tetragonal hafnium silicide (Hf$_{8}$Si) (I4/mmm, #139) was studied in DFT-HSE06, where its calculated bandgap energy equals 0.00 eV.
tetragonal strontium iridium oxide (Sr$_{2}$IrO$_{4}$) (P4/mmm, #123) (-1% equibiaxial strain in (100)) was studied in DFT-PBEsol, where its calculated bandgap energy equals 0.00 eV. In the lab, unstrained Sr2IrO4 (I41/acd) shows a band gap of 0.24 eV.
tetragonal cadmium rhodium cobalt carbide (CdRhCo$_{2}$C) (P4/mmm, #123) was studied in PBEsol+SOC, where its calculated bandgap energy equals 0.00 eV.
Within DFT-HSE06, orthorhombic Ir$_{3}$Fe intermetallic (Cmcm, #63) (+1% equibiaxial strain in (001)) is found to have a calculated bandgap energy of 0.00 eV.
rhombohedral Br$_{2}$Pb$_{2}$Se (R$\bar{3}$m, #166) was studied in DFT-HSE06, where its calculated bandgap energy equals 2.03 eV.
Within DFT-HSE06, cubic indium tin bismuth antimonide (In$_{4}$Sn$_{4}$Bi$_{3}$Sb) (P$\bar{4}$3m, #215) is found to have a calculated bandgap energy of 0.00 eV.
cubic ordered Sr$_{0.75}$Ca$_{0.25}$Se (Pm$\bar{3}$m, #221) (under +2.25% shear between [110] and [001]) was studied in DFT-PBEsol, where its calculated bandgap energy equals 1.93 eV.
orthorhombic PtCu$_{3}$ intermetallic (Pmm2, #25) (-1% axial strain in the [010] direction) was studied in LDA+SOC, where its calculated bandgap energy equals 0.00 eV. Measurements on unstrained PtCu3 (disordered fcc (A1), Fm-3m) find a band gap of 0 eV (metallic, no gap).
rhombohedral calcium tin iodide (Ca$_{2}$SnI$_{6}$) (R$\bar{3}$m, #166) was studied in DFT-r2SCAN, where its calculated bandgap energy equals 2.35 eV.
Within r²SCAN0, trigonal ordered Cd$_{0.375}$Hg$_{0.625}$S$_{0.5}$Se$_{0.5}$ (P3m1, #156) is found to have a calculated bandgap energy of 1.03 eV.
Within HISS, monoclinic Nb$_{4}$Ru$_{5}$Ag intermetallic (C2/m, #12) is found to have a calculated bandgap energy of 0.00 eV.
Within DFT-PBEsol, monoclinic Nb$_{2}$Ni$_{2}$Zn$_{3}$ intermetallic (C2/m, #12) (+1% axial strain in the [010] direction) is found to have a calculated bandgap energy of 0.00 eV.
Within DFT-HSE06, tetragonal YbPd$_{5}$Al$_{2}$ intermetallic (I4/mmm, #139) is found to have a calculated bandgap energy of 0.00 eV.
Within optPBE-vdW, rhombohedral copper silver iridium bromide (CuAgIrBr$_{6}$) (R3, #146) is found to have a calculated bandgap energy of 0.00 eV.
tetragonal calcium zirconium oxide (Ca$_{2}$ZrO$_{4}$) (I4/mmm, #139) was studied in DFT-PBEsol, where its calculated bandgap energy equals 3.02 eV.
Within B3LYP, Mg6S5Te (R3) is found to have a calculated bandgap energy of 4.12 eV.
orthorhombic ordered Zr$_{0.75}$Hf$_{0.25}$O$_{2}$ (Pmm2, #25) (under +4.5% shear between [100] and [010]) was studied in DFT-PBEsol, where its calculated bandgap energy equals 3.91 eV.
triclinic C$_{2}$H$_{8}$ClN$_{5}$O (P$\bar{1}$, #2) (-1.5% axial strain in the [001] direction) was studied in SCAN0, where its calculated bandgap energy equals 6.75 eV.
rhombohedral Cd$_{2}$Pb$_{3}$S$_{3}$Se$_{2}$ (R$\bar{3}$m, #166) (lattice fixed to that of Mg$_{2}$Pb$_{3}$S$_{3}$Se$_{2}$) was studied in WC, where its calculated bandgap energy equals 0.55 eV.
Within DFT-r2SCAN, Cu2In3Bi (Fmm2) is found to have a calculated bandgap energy of 0.00 eV.
hexagonal barium aluminum oxide (BaAl$_{2}$O$_{4}$) (P6$_{3}$22, #182) (-2.4% equibiaxial strain in (0001)) was studied in PBE0, where its calculated bandgap energy equals 6.53 eV. In experiments on unstrained BaAl2O4 (P63), the band gap is 5.8 eV (approximate).
monoclinic Sc$_{3}$Au$_{2}$Zn$_{2}$In$_{2}$ intermetallic (Cm, #8) (lattice fixed to that of Sc$_{3}$Au$_{2}$Al$_{2}$Zn$_{2}$) was studied in DFT-r2SCAN, where its calculated bandgap energy equals 0.00 eV.
Within r²SCANh, orthorhombic CdCs$_{2}$Se$_{3}$SnTe (Cmc2$_{1}$, #36) is found to have a calculated bandgap energy of 2.62 eV.
tetragonal RuCo$_{3}$Al$_{4}$ intermetallic (P4/mmm, #123) was studied in DFT-HSE06, where its calculated bandgap energy equals 0.00 eV.
Li2MnCl4 (I-4) (spins 120° spiral) was studied in PBEsol+U, where its calculated bandgap energy equals 4.69 eV.
tetragonal Ir$_{5}$Al intermetallic (P4/mmm, #123) (lattice fixed to that of Au$_{5}$Al) was studied in DFT-HSE06 (remark: doubtful: it relaxed to a cell whose proportions differ from the given one's by over 8%), where its calculated bandgap energy equals 0.00 eV.
Within CAM-B3LYP, triclinic C$_{4}$Cl$_{4}$S$_{3}$ (P$\bar{1}$, #2) (at p = 1.5 GPa) is found to have a calculated bandgap energy of 5.89 eV.
Within DFT-PBEsol, monoclinic Mn$_{5}$Fe intermetallic (Cm, #8) (+0.8% equibiaxial strain in (100)) is found to have a calculated bandgap energy of 0.00 eV.
Pb3Ti2O5F4 (I4/mmm) was studied in DFT-HSE06, where its calculated bandgap energy equals 3.05 eV.
Within M05-2X, Ga5P3As2 (C2) (+1.12% shear strain between [010] and [001]) is found to have a calculated bandgap energy of 3.95 eV. Measurements on unstrained GaAs0.4P0.6 (alloy, F-43m) find a band gap of 2.1 eV (300 K).
trigonal titanium ruthenium platinum silicide (TiRuPt$_{2}$Si$_{5}$) (P3m1, #156) was studied in DFT-r2SCAN, where its calculated bandgap energy equals 0.00 eV.
CdZn2O3 (P3m1) (+2.25% biaxial strain in the (10-10) plane) was studied in DFT-HSE06, where its calculated bandgap energy equals 1.06 eV.